Computed values

Task: estimate the DFT (r2SCAN) result for Hf6VSb2 in P-62m.
Answer: rigidity modulus 47.7 GPa, elastic modulus 126 GPa, Poisson's ratio 0.32, density 11.9 g/cc, inverse volume compressibility 118 GPa and universal anisotropy 1.3

In experiments on CdAl2Se4 (I-4), the density is 4.54 g/cm³ (tetragonal, chalcopyrite type, calculated from X-ray cell) and the bulk modulus is 52.1 GPa (at room temperature, by high-pressure x-ray diffraction).
Q: What does r2SCAN+rVV10 give for thiogallate-type cadmium aluminum selenide?
A: The rigidity modulus is 21.4 GPa, the elastic modulus is 54.7 GPa, the Poisson's ratio is 0.28, the density is 4.48 g/cc, the inverse volume compressibility is 40.9 GPa and the universal anisotropy is 1.2.

Q: What does DFT (r2SCAN) give for tetragonal Sr2MgPd3Ge4 in P-4m2?
A: The rigidity modulus is 32.9 GPa, the elastic modulus is 87.0 GPa, the Poisson's ratio is 0.32, the density is 6.58 g/cc, the inverse volume compressibility is 81.2 GPa and the universal anisotropy is 0.43.

Task: estimate the DFT (r2SCAN) result for hexagonal VMoGaC in P63mc.
Answer: rigidity modulus 123 GPa, elastic modulus 306 GPa, Poisson's ratio 0.24, density 7.59 g/cc, inverse volume compressibility 198 GPa and universal anisotropy 0.32

Q: What does DFT (r2SCAN) give for Y2Pt6P in R-3m?
A: The rigidity modulus is 65.5 GPa, the elastic modulus is 176 GPa, the Poisson's ratio is 0.34, the density is 14.6 g/cc, the inverse volume compressibility is 187 GPa and the universal anisotropy is 0.26.

Q: What does DFT (r2SCAN) give for tetragonal Ti10MnSb5 in I422?
A: The rigidity modulus is 65.4 GPa, the elastic modulus is 166 GPa, the Poisson's ratio is 0.27, the density is 6.55 g/cc, the inverse volume compressibility is 119 GPa and the universal anisotropy is 0.39.

Task: estimate the DFT (r2SCAN) result for monoclinic Ti3VMo in P21/m.
Answer: rigidity modulus 52.3 GPa, elastic modulus 138 GPa, Poisson's ratio 0.32, density 5.96 g/cc, inverse volume compressibility 127 GPa and universal anisotropy 0.05

Task: estimate the DFT (r2SCAN) result for NiIrGe2 in Pmn21.
Answer: rigidity modulus 85.7 GPa, elastic modulus 220 GPa, Poisson's ratio 0.28, density 11.3 g/cc, inverse volume compressibility 167 GPa and universal anisotropy 0.38

Q: What does DFT (r2SCAN) give for TiFe2B4 in Immm?
A: The rigidity modulus is 195 GPa, the elastic modulus is 449 GPa, the Poisson's ratio is 0.15, the density is 5.76 g/cc, the inverse volume compressibility is 212 GPa and the universal anisotropy is 0.15.

Q: What does DFT (r2SCAN) give for Sc2SnO in Pnma?
A: The rigidity modulus is 38.0 GPa, the elastic modulus is 98.4 GPa, the Poisson's ratio is 0.29, the density is 4.79 g/cc, the inverse volume compressibility is 79.5 GPa and the universal anisotropy is 0.22.

Q: What does DFT (r2SCAN) give for rhombohedral Ag6SbF12 in R-3?
A: The rigidity modulus is 4.4 GPa, the elastic modulus is 12.9 GPa, the Poisson's ratio is 0.45, the density is 5.51 g/cc, the inverse volume compressibility is 45.5 GPa and the universal anisotropy is 2.2.

When Ga2Se3 (Cc) is measured, the bulk modulus is 51 GPa (powder, high-pressure X-ray diffraction). When Ga2Se3 (F-43m) is measured, the Young's modulus is 60.5 GPa (Berkovich nanoindentation).
Q: What does DFT (r2SCAN) give for β-gallium sesquiselenide?
A: The rigidity modulus is 23.2 GPa, the elastic modulus is 56.9 GPa, the Poisson's ratio is 0.23, the density is 4.95 g/cc, the inverse volume compressibility is 34.2 GPa and the universal anisotropy is 0.92.

Task: estimate the DFT (r2SCAN) result for tetragonal HoRu2Si2 in I4/mmm.
Answer: rigidity modulus 86.8 GPa, elastic modulus 222 GPa, Poisson's ratio 0.28, density 8.58 g/cc, inverse volume compressibility 164 GPa and universal anisotropy 0.22

Q: What does DFT (r2SCAN) give for tetragonal Y2MgPt3Ga4 in P-4m2?
A: The rigidity modulus is 29.2 GPa, the elastic modulus is 81.0 GPa, the Poisson's ratio is 0.38, the density is 9.44 g/cc, the inverse volume compressibility is 116 GPa and the universal anisotropy is 1.5.

Q: What does DFT (r2SCAN) give for monoclinic Ca2LaIrO6 in P21/c?
A: The rigidity modulus is 50.8 GPa, the elastic modulus is 135 GPa, the Poisson's ratio is 0.33, the density is 6.15 g/cc, the inverse volume compressibility is 128 GPa and the universal anisotropy is 0.43.

Q: What does r2SCAN+U give for brownmillerite Ca2MnAlO5?
A: The rigidity modulus is 65.6 GPa, the elastic modulus is 170 GPa, the Poisson's ratio is 0.30, the density is 3.73 g/cc, the inverse volume compressibility is 138 GPa and the universal anisotropy is 0.33.

Task: estimate the r2SCAN+rVV10 result for triclinic HoTe2O5Cl in P-1.
Answer: rigidity modulus 21.8 GPa, elastic modulus 55.1 GPa, Poisson's ratio 0.26, density 6.11 g/cc, inverse volume compressibility 32.7 GPa and universal anisotropy 3.9

Q: What does DFT (r2SCAN) give for hexagonal Pt2InSb in P-6m2?
A: The rigidity modulus is 46.1 GPa, the elastic modulus is 125 GPa, the Poisson's ratio is 0.35, the density is 12.8 g/cc, the inverse volume compressibility is 140 GPa and the universal anisotropy is 1.5.

Q: What does DFT (r2SCAN) give for double perovskite Ca2MgTeO6?
A: The rigidity modulus is 82.3 GPa, the elastic modulus is 206 GPa, the Poisson's ratio is 0.25, the density is 4.67 g/cc, the inverse volume compressibility is 140 GPa and the universal anisotropy is 0.10.

Q: What does r2SCAN+rVV10 give for monoclinic ThTe2I2 in C2/m?
A: The rigidity modulus is 9.9 GPa, the elastic modulus is 24.9 GPa, the Poisson's ratio is 0.25, the density is 6.14 g/cc, the inverse volume compressibility is 15.3 GPa and the universal anisotropy is 1.2.

Q: What does DFT (r2SCAN) give for Ba3CuAu3 in Imm2?
A: The rigidity modulus is 15.8 GPa, the elastic modulus is 41.0 GPa, the Poisson's ratio is 0.30, the density is 8.17 g/cc, the inverse volume compressibility is 33.9 GPa and the universal anisotropy is 0.20.

Q: What does DFT (r2SCAN) give for SrPd2Zn2 in I4/mmm?
A: The rigidity modulus is 29.9 GPa, the elastic modulus is 79.8 GPa, the Poisson's ratio is 0.33, the density is 7.27 g/cc, the inverse volume compressibility is 78.5 GPa and the universal anisotropy is 0.10.

Task: estimate the DFT (r2SCAN) result for Y4SiCBi in Cmcm.
Answer: rigidity modulus 42.7 GPa, elastic modulus 107 GPa, Poisson's ratio 0.26, density 5.71 g/cc, inverse volume compressibility 73.9 GPa and universal anisotropy 0.89

Q: What does DFT (r2SCAN) give for monoclinic In3O4F in Cc?
A: The rigidity modulus is 49.9 GPa, the elastic modulus is 134 GPa, the Poisson's ratio is 0.34, the density is 6.59 g/cc, the inverse volume compressibility is 139 GPa and the universal anisotropy is 0.64.

Q: What does DFT (r2SCAN) give for orthorhombic Cu2ZrF8 in I222?
A: The rigidity modulus is 24.9 GPa, the elastic modulus is 61.4 GPa, the Poisson's ratio is 0.23, the density is 4.44 g/cc, the inverse volume compressibility is 17.7 GPa and the universal anisotropy is 6.7.

Task: estimate the r2SCAN+rVV10 result for tetragonal HgZnSn2Sb4 in I-4.
Answer: rigidity modulus 23.3 GPa, elastic modulus 60.2 GPa, Poisson's ratio 0.29, density 6.30 g/cc, inverse volume compressibility 47.9 GPa and universal anisotropy 0.65

Task: estimate the DFT (r2SCAN) result for monoclinic KZr2F8 in C2/m.
Answer: rigidity modulus 45.8 GPa, elastic modulus 117 GPa, Poisson's ratio 0.28, density 4.48 g/cc, inverse volume compressibility 83.3 GPa and universal anisotropy 1.5

Q: What does DFT (r2SCAN) give for tetragonal Y5RhAu4 in P4/mmm?
A: The rigidity modulus is 34.1 GPa, the elastic modulus is 91.8 GPa, the Poisson's ratio is 0.35, the density is 9.89 g/cc, the inverse volume compressibility is 98.8 GPa and the universal anisotropy is 0.03.

Q: What does DFT (r2SCAN) give for orthorhombic Sc2HfNi4Si4 in Immm?
A: The rigidity modulus is 109 GPa, the elastic modulus is 266 GPa, the Poisson's ratio is 0.23, the density is 6.67 g/cc, the inverse volume compressibility is 163 GPa and the universal anisotropy is 0.04.

Task: estimate the DFT (r2SCAN) result for triclinic Ag2Zn2F7 in P-1.
Answer: rigidity modulus 16.6 GPa, elastic modulus 40.6 GPa, Poisson's ratio 0.22, density 5.10 g/cc, inverse volume compressibility 13.7 GPa and universal anisotropy 4.4

Task: estimate the DFT (r2SCAN) result for monoclinic LiCa2IO6 in P21/c.
Answer: rigidity modulus 50.8 GPa, elastic modulus 129 GPa, Poisson's ratio 0.27, density 4.39 g/cc, inverse volume compressibility 91.4 GPa and universal anisotropy 0.56

Q: What does DFT (r2SCAN) give for orthorhombic cesium azidotetrazolate in P212121?
A: The rigidity modulus is 5.9 GPa, the elastic modulus is 15.3 GPa, the Poisson's ratio is 0.28, the density is 2.76 g/cc, the inverse volume compressibility is 10.8 GPa and the universal anisotropy is 1.1.